Calculated properties

Formula	Space group	Case	observed	Functional	Remark	Atomic volume [Å³ per atom]
CuCd2GaS4	Cm	-	-	WC	-	21.8
MnFe2Ni9	P4/mmm	+0.8% biaxial strain in the (001) plane	-	MEAM (force field)	-	11.3
KLaV$_{2}$O$_{6}$	P4/mmm, no. 123	-	-	MACE-MPA-0 (machine-learned potential)	-	12.0
ordered Ge$_{0.25}$Si$_{0.75}$O$_{2}$	C2, no. 5	under biaxial strain of +0.8% in the (001) plane	-	DFT-PBEsol	-	15.0
monoclinic LaO8ScTa2	Cm	-	-	DFT-PBEsol	-	13.3
Ho$_{2}$PrCr$_{6}$Bi$_{6}$	C2, no. 5	-	-	DFT-PBE	-	25.3
Ba$_{2}$SrHfTi$_{2}$O$_{9}$	Cmmm, no. 65	under biaxial strain of +2% in the (001) plane	-	DFT-PBE	-	13.7
Al$_{4}$C$_{2}$Ge	R3m, no. 160	at 6 GPa	-	MACE-MPA-0 (machine-learned potential)	doubtful: it relaxed to a cell whose proportions differ from the given one's by over 8%	13.6
InAlSe3	P63/mmc	at 6 GPa	-	PET-OMat-S (machine-learned potential)	-	23.0
hcp Sn	P6$_{3}$/mmc, no. 194	at 4.5 GPa	Sn (I41/amd) at ambient pressure: volume = 27.06 Å³/atom (298 K, diffraction)	GFN1-xTB (tight binding)	-	19.6
ordered CdSe$_{0.2}$Te$_{0.8}$	C2/m, no. 12	-	-	revPBE	-	28.0
cementite (Fe$_{3}$C)	-	+2% strain applied along the [001] axis	unstrained Fe3C (Pnma): volume = 9.69 Å³/atom (280 K, diffraction)	DFT-PBE	-	9.7
B2AsSb	R3m	-	-	DFT-PBE	-	16.2
HgBa2CuO4	P4/mmm	+1.5% uniaxial strain along [100]	-	DFT-PBEsol	-	18.0
CSi$_{3}$	P3m1, no. 156	under biaxial strain of -0.5% in the (0001) plane	-	SevenNet-0 (machine-learned potential)	-	14.2
InGaSe$_{3}$	P6$_{3}$/mmc, no. 194	-	-	DFT-PBEsol	-	24.7
MgLaTl	P$\bar{6}$2m, no. 189	-1.6% strain applied along the [11$\bar{2}$0] axis	unstrained MgLaTl (P-62m): volume = 28.07 Å³/atom (diffraction)	DFT-PBEsol	-	27.4
Si$_{2}$GeO$_{6}$	C222, no. 21	under biaxial strain of +0.75% in the (001) plane	-	rigid-ion Morse (force field)	-	15.0
Co$_{2}$Pt$_{2}$PdNi	C2/m, no. 12	-	-	EAM (force field)	-	12.9
face-centered cubic Au	-	-	volume = 16.96 Å³/atom (diffraction)	DFT-PBEsol	-	17.0
ordered LaCl$_{1.5}$Br$_{1.5}$	P$\bar{6}$, no. 174	-	-	DFT-PBEsol	-	27.8
InGa$_{5}$As$_{6}$	P3m1, no. 156	-1% strain applied along the [0001] axis	-	DFT (r2SCAN)	-	23.5
Sn2AsBr	#38	-1.5% uniaxial strain along [100]	-	DFT (LDA)	-	25.9
ordered Ba$_{0.5}$Ca$_{0.5}$ZrO$_{3}$	P4/mmm, no. 123	-	-	rigid-ion Morse (force field)	-	14.4
ZrTiNbN$_{3}$	Imm2, no. 44	-	-	DFT-PBE	-	11.0
ordered Mg$_{0.5}$Hg$_{0.5}$O$_{5}$	C2/m, no. 12	-	-	DFT-PBEsol	-	11.2
PbSnBi$_{2}$	R3m, no. 160	-	-	DFT (LDA)	-	31.0
rock-salt TiN	-	-	volume = 9.49 Å³/atom (diffraction)	PET-OMat-S (machine-learned potential)	-	9.6
La$_{3}$Ti$_{2}$N$_{3}$O$_{4}$	I$\bar{4}$m2, no. 119	-1% strain applied along the [001] axis	-	PET-OMAD-S+D3(BJ) (machine-learned potential)	-	12.8
Zr$_{2}$Nb$_{2}$MoC$_{5}$	R$\bar{3}$m, no. 166	-	-	MACE-MPA-0 (machine-learned potential)	-	11.9
tetragonal HfO7RuSr3	I4mm	-	-	SevenNet-0 (machine-learned potential)	-	14.3
Co$_{3}$PtGeSi$_{3}$	R3, no. 146	under biaxial strain of -1.2% in the (0001) plane	-	DFT-PBE	-	12.0